ZrGe2SiO8 (#6) / r²SCAN / length of lattice vector a 4.464 Å / b-axis length 2.924 Å / lattice parameter c 9.018 Å / calculated density 5.539 g/cc / average nearest-neighbor distance ⟨dNN⟩ 1.869 Å / average nearest-neighbor distance around Zr (CN = 6) 2.066 Å
K3Cl2Br (#71) / GGA-PBE / length of lattice vector a 4.578 Å / b-axis length 6.500 Å / lattice parameter c 13.76 Å / calculated density 2.174 g/cc / average nearest-neighbor distance ⟨dNN⟩ 3.197 Å / smallest interatomic separation 3.174 Å
Mg2SSe (#115) / GGA-PBEsol / length of lattice vector a 4.098 Å / lattice parameter c 5.783 Å / calculated density 2.729 g/cc / average nearest-neighbor distance ⟨dNN⟩ 2.487 Å / average nearest-neighbor distance around Mg (CN = 4) 2.509 Å
Li2IrReO6 (#146) / GGA-PBEsol / length of lattice vector a 5.062 Å / lattice parameter c 13.31 Å
ZrSSe, two-dimensional crystal / r²SCAN / length of lattice vector a 3.752 Å / b-axis length 6.490 Å / vertical distance between the top and bottom atoms 3.205 Å
inverse Heusler Mn2CoGe, Mo at the Mn position (next to 4 Co and 4 Mn), 1 in 16 / GGA-PBEsol (remark: doubtful) / length of lattice vector a 5.670 Å / mean distance between the dopant and its 8 nearest neighbours 2.490 Å / ΔV/V (per-atom volumes) 1.190 %
Ag3AsSe4 (#121), Cd at the Ag position (site 1 of 2), 1 in 12 / r²SCAN / length of lattice vector a 6.032 Å / lattice parameter c 11.58 Å / mean distance between the dopant and its 4 nearest neighbours 2.666 Å / ΔV/V (per-atom volumes) 0.898 %
Ga4TeSe3 (#156), under +2.4% of biaxial strain in the (0001) plane / PBE+D3(BJ) / length of lattice vector a 3.949 Å / lattice parameter c 15.64 Å
Pt2AuAg (#10), Ga at the Au position, 25% Ga / GGA-PBEsol / length of lattice vector a 4.845 Å / b-axis length 2.787 Å / lattice parameter c 4.890 Å / mean distance between the dopant and its 12 nearest neighbours 2.782 Å / ΔV/V (per-atom volumes) -0.926 %
WMoSe4 (#187), Ta at the Mo position, 1 in 4 / rev-vdW-DF2 / length of lattice vector a 3.327 Å / lattice parameter c 12.91 Å / mean distance between the dopant and its 6 nearest neighbours 2.569 Å / ΔV/V (per-atom volumes) 0.373 %
La2NiSnO6 (P21/c) / GGA-PBE / length of lattice vector a 5.655 Å / b-axis length 5.821 Å / lattice parameter c 9.808 Å / calculated density 6.896 g/cc / average nearest-neighbor distance ⟨dNN⟩ 2.156 Å / lattice angle β of the conventional cell 124.7 degrees
MgZnO2 (P3m1), Al substituting for Zn (site 2 of 2), 1 in 8 / GGA-PBEsol / length of lattice vector a 3.262 Å / lattice parameter c 10.31 Å / mean distance between the dopant and its 4 nearest neighbours 1.816 Å / ΔV/V (per-atom volumes) 0.055 %
dimanganese boride (#140) / GGA-PBE (remark: doubtful) / length of lattice vector a 5.056 Å / lattice parameter c 4.108 Å / calculated density 7.632 g/cc / average nearest-neighbor distance ⟨dNN⟩ 2.126 Å / smallest interatomic separation 2.054 Å [lab value: a = 5.149, c = 4.209 Å (tetragonal), density = 7.18 g/cm³ (tetragonal, theoretical density)]
Sc2AlN3 (#12), Sr at the Sc position (site 1 of 2), 6.25% Sr / GGA-PBE / length of lattice vector a 9.783 Å / b-axis length 4.483 Å / lattice parameter c 6.231 Å / mean distance between the dopant and its 6 nearest neighbours 2.396 Å / ΔV/V (per-atom volumes) 2.414 %
LiNO2 (#44) / GGA-PBE / length of lattice vector a 3.290 Å / b-axis length 5.145 Å / lattice parameter c 5.055 Å / calculated density 2.055 g/cc / average nearest-neighbor distance ⟨dNN⟩ 1.521 Å / smallest interatomic separation 1.271 Å
BaAl4 (I4/mmm) / GGA-PBEsol / length of lattice vector a 4.519 Å / lattice parameter c 11.22 Å [lab value: a = 4.566, c = 11.278 Å (body-centred tetragonal BaAl4 type)]
In3Ga5As8 (#38) / LDA / length of lattice vector a 4.081 Å / b-axis length 16.32 Å / lattice parameter c 11.57 Å / calculated density 5.569 g/cc / average nearest-neighbor distance ⟨dNN⟩ 2.473 Å / average nearest-neighbor distance around Ga (CN = 4) 2.456 Å
TiSi (Cmmm), Mo substituting for Ti, 1 in 16 / GGA-PBEsol / length of lattice vector a 3.571 Å / b-axis length 4.175 Å / lattice parameter c 3.787 Å / mean distance between the dopant and its 12 nearest neighbours 2.720 Å / ΔV/V (per-atom volumes) 0.011 %
Ti2CuAl3 (Cm), Zn substituting for Al (next to 4 Al, 2 Cu and 6 Ti), 5.56% Zn / GGA-PBE / length of lattice vector a 9.068 Å / b-axis length 3.850 Å / lattice parameter c 5.631 Å / mean distance between the dopant and its 12 nearest neighbours 2.792 Å / ΔV/V (per-atom volumes) -0.153 %
nickel monosilicide (#59) / GGA-PBEsol / length of lattice vector a 2.966 Å / b-axis length 3.253 Å / lattice parameter c 4.686 Å / calculated density 6.374 g/cc / average nearest-neighbor distance ⟨dNN⟩ 2.340 Å / smallest interatomic separation 2.340 Å [lab value: a = 3.027 Å (powder XRD, on the paper's own axes); NiSi (B31 (MnP type), Pnma): density = 5.86 g/cm³]
Pt5PdSi3 (#5) / GGA-PBE / length of lattice vector a 12.75 Å / b-axis length 5.614 Å / lattice parameter c 4.109 Å
Li3LaCSe (#8) / GGA-PBE / length of lattice vector a 6.988 Å / b-axis length 4.035 Å / lattice parameter c 6.811 Å
TiZrCN (#123) / r²SCAN / length of lattice vector a 3.206 Å / lattice parameter c 4.435 Å
Ni2GeSi (#25) / GGA-PBEsol / length of lattice vector a 3.175 Å / b-axis length 3.218 Å / lattice parameter c 4.731 Å / calculated density 7.493 g/cc / average nearest-neighbor distance ⟨dNN⟩ 2.333 Å / smallest interatomic separation 2.305 Å
Ta2NbTe6 (#12) / GGA-PBEsol / length of lattice vector a 14.59 Å / b-axis length 3.607 Å / lattice parameter c 9.330 Å / calculated density 8.826 g/cc / average nearest-neighbor distance ⟨dNN⟩ 2.729 Å / lattice angle β of the conventional cell 110.7 degrees
SrCdAlSi2 (#156) / GGA-PBE / length of lattice vector a 4.307 Å / lattice parameter c 7.565 Å / calculated density 3.869 g/cc / average nearest-neighbor distance ⟨dNN⟩ 2.730 Å / smallest interatomic separation 2.603 Å
tetragonal molybdenum digermanide / GGA-PBE / length of lattice vector a 3.335 Å / lattice parameter c 8.286 Å / calculated density 8.695 g/cc / average nearest-neighbor distance ⟨dNN⟩ 2.691 Å / smallest interatomic separation 2.680 Å [lab value: a = 3.313, c = 8.195 Å (β, X-ray diffraction), density = 8.91 g/cm³ (β, MoSi2 type, X-ray)]
InGaN2 (#8), Fe at the Ga position (site 1 of 3), 1 in 9 / GGA-PBE / length of lattice vector a 12.59 Å / b-axis length 3.393 Å / lattice parameter c 8.054 Å / mean distance between the dopant and its 4 nearest neighbours 1.990 Å / ΔV/V (per-atom volumes) 0.130 %
NaLaO2 (R-3m) / r²SCAN / length of lattice vector a 3.662 Å / lattice parameter c 16.55 Å / calculated density 5.025 g/cc / average nearest-neighbor distance ⟨dNN⟩ 2.484 Å / smallest interatomic separation 2.439 Å
Zn2SSe (#26) / GGA-PBE / length of lattice vector a 3.949 Å / b-axis length 6.840 Å / lattice parameter c 6.477 Å / calculated density 4.591 g/cc / average nearest-neighbor distance ⟨dNN⟩ 2.393 Å / smallest interatomic separation 2.363 Å
Co3NiB2 (#65) / GGA-PBEsol / length of lattice vector a 4.169 Å / b-axis length 6.964 Å / lattice parameter c 6.947 Å
CoNiGeSi (#25) / r²SCAN / length of lattice vector a 2.964 Å / b-axis length 3.360 Å / lattice parameter c 4.764 Å / calculated density 7.643 g/cc / average nearest-neighbor distance ⟨dNN⟩ 2.347 Å / smallest interatomic separation 2.325 Å